First-principles data

In the lab, NiCl2 (R-3m) shows a band gap of 4.7 eV (single crystal, 100 K, photoconductivity).
Task: estimate the RPBE result for CdCl2-type nickel chloride (remark: it relaxed far from the starting structure).
Answer: calculated direct gap E_g^dir 1.51 eV

Q: What does HSE06+D3 give for tetragonal PbTiO3 [P4mm]?
A: The calculated direct gap E_g^dir is 3.45 eV.

Q: What does r2SCANh give for delta-CsPbI3 [Pnma] (on the r2SCAN+rVV10 structure)?
A: The calculated direct gap E_g^dir is 3.39 eV.

Experimentally, CuFeS2 (I-42d) has a smallest direct gap of 0.76 eV (film, spectroscopic ellipsometry).
Task: estimate the CAM-B3LYP result for CuFeS2 [I-42d] (on the r2SCAN structure).
Answer: calculated direct gap E_g^dir 4.36 eV

Measurements on HgGdCsSe3 (Cmcm) find a band gap of 2.54 eV (orthorhombic, single crystal, (010) face).
Q: What does r2SCAN+D4 give for orthorhombic HgGdCsSe3 [Cmcm]?
A: The calculated direct gap E_g^dir is 1.88 eV.

Task: estimate the DD-RSH-CAM with spin-orbit coupling result for tetragonal WNa3O4Cl [P4/nmm] (geometry: r2SCAN).
Answer: calculated direct gap E_g^dir 8.94 eV

Task: estimate the HSE06 result for CsTa3O6(SeO3)2 [P-3m1] (on the r2SCAN structure).
Answer: calculated direct gap E_g^dir 4.18 eV

Experiment gives KNiF3 (Pm-3m) a band gap of 6.2 eV (cubic perovskite, approximate value).
Q: What does B3LYP give for perovskite potassium nickel trifluoride [Pm-3m]?
A: The calculated direct gap E_g^dir is 5.87 eV.

Q: What does B3LYP give for NaGe3P3 [Pmc21]?
A: The calculated direct gap E_g^dir is 2.55 eV.

In the lab, NdScO3 (Pnma) shows a band gap of 5.52 eV (film, ellipsometry).
Q: What does TASK give for NdScO3 [Pnma] (on the r2SCAN structure) (remark: 4f levels left out)?
A: The calculated direct gap E_g^dir is 5.58 eV.

Measurements on ZrW2O8 (P213) find a band gap of 4.0 eV (powder).
Q: What does r2SCANh give for cubic zirconium tungstate [P2_13] (geometry: r2SCAN)?
A: The calculated direct gap E_g^dir is 5.07 eV.

Measurements on BaTiO3 (Pm-3m) find a band gap of 3.41 eV (thermal gap from high-temperature equilibrium conductivity (above 600 C), conductivity minimum vs PO2).
Task: estimate the HSE06 result for cubic perovskite barium titanate.
Answer: calculated direct gap E_g^dir 3.32 eV

Q: What does CAM-B3LYP give for alpha-lithium oxide (geometry: r2SCAN)?
A: The calculated direct gap E_g^dir is 10.60 eV.

When Bi2O3 (β, tetragonal, P-421c) is measured, the band gap is 2.58 eV.
Task: estimate the G0W0 from r2SCAN result for alpha-Bi2O3 [P21/c] (on the r2SCAN structure).
Answer: calculated direct gap E_g^dir 3.75 eV

Task: estimate the HSE06+D3 result for monazite-type europium phosphate.
Answer: calculated direct gap E_g^dir 3.13 eV

Experimentally, Na2In2GeS6 (Cc) has a band gap of 3.17 eV (powder, 298 K, UV-vis diffuse reflectance).
Task: estimate the QSGW result for Na2In2GeS6 [Cc] (on the r2SCAN+rVV10 structure).
Answer: calculated direct gap E_g^dir 4.63 eV

Q: What does HSEsol give for triclinic Ba6Al4B14O33 [P-1]?
A: The calculated direct gap E_g^dir is 6.27 eV.

As measured, Na2In2SiS6 (Cc) has a band gap of 3.27 eV (monoclinic).
Task: estimate the G0W0 from HSE06 result for Na2In2SiS6 [Cc] (on the r2SCAN structure).
Answer: calculated direct gap E_g^dir 4.40 eV

When TlPbI3 (Cmcm) is measured, the band gap is 2.25 eV (single crystal).
Q: What does HISS give for TlPbI3 [Cmcm] (on the r2SCAN+rVV10 structure)?
A: The calculated direct gap E_g^dir is 3.01 eV.

Task: estimate the vdW-DF3-opt2 result for monoclinic Ta2K3AsSe11 [Cc].
Answer: calculated direct gap E_g^dir 1.12 eV

Experimentally, Ta2NiS5 (Cmcm) has an optical gap of 0.27 eV (for direct transitions, at an unstated temperature, by infrared spectroscopy, on a single crystal).
Q: What does PBE0 give for orthorhombic tantalum nickel sulfide [Cmcm]?
A: The calculated direct gap E_g^dir is 1.24 eV.

Task: estimate the r2SCANh result for KBO2 [R-3c].
Answer: calculated direct gap E_g^dir 5.68 eV

Q: What does MS2 give for tetragonal palladium(II) selenide [P4_2/mbc]?
A: The calculated direct gap E_g^dir is 0.56 eV.

Q: What does r2SCAN0 give for trigonal Ag2RbSbS4 [P3_221] (geometry optimized at the r²SCAN+rVV10 level)?
A: The calculated direct gap E_g^dir is 2.76 eV.

Experimentally, NiF2 (P42/mnm) has a band gap of 9.0 eV.
Q: What does MS2 give for rutile NiF2 [P42/mnm]?
A: The calculated direct gap E_g^dir is 3.15 eV.

Task: estimate the r2SCAN+D3 result for β-iron selenide [P4/nmm].
Answer: calculated direct gap E_g^dir 0.66 eV

Measurements on Fe4Bi2O9 (Pbam) find a smallest direct gap of 2.8 eV (film, optical).
Q: What does r2SCAN0 give for mullite-type Fe4Bi2O9?
A: The calculated direct gap E_g^dir is 5.08 eV.

Task: estimate the HSE06 result for marcasite-type ruthenium diphosphide [Pnnm] (geometry: r2SCAN).
Answer: calculated direct gap E_g^dir 1.78 eV

Q: What does an optimally tuned hybrid with spin-orbit coupling give for cubic spinel cadmium indate (geometry: r2SCAN)?
A: The calculated direct gap E_g^dir is 3.06 eV.

When CsSnCl3 (Pm-3m) is measured, the band gap is 2.83 eV (cubic perovskite, powder, 300 K, UV-visible diffuse reflectance).
Q: What does HSE06, corrected for spin-orbit coupling give for cubic CsSnCl3 [Pm-3m]?
A: The calculated direct gap E_g^dir is 1.07 eV.

Measurements on BiPbO2Cl (Cmcm) find an optical gap of 2.45 eV (at an unstated temperature, by diffuse reflectance, on a powder).
Task: estimate the G0W0 from r2SCAN, plus r2SCAN's shift by spin-orbit coupling result for orthorhombic BiPbO2Cl [Cmcm] (geometry: r2SCAN).
Answer: calculated direct gap E_g^dir 3.34 eV

Q: What does PBE0 give for orthorhombic NaB15 [Imma]?
A: The calculated direct gap E_g^dir is 1.23 eV.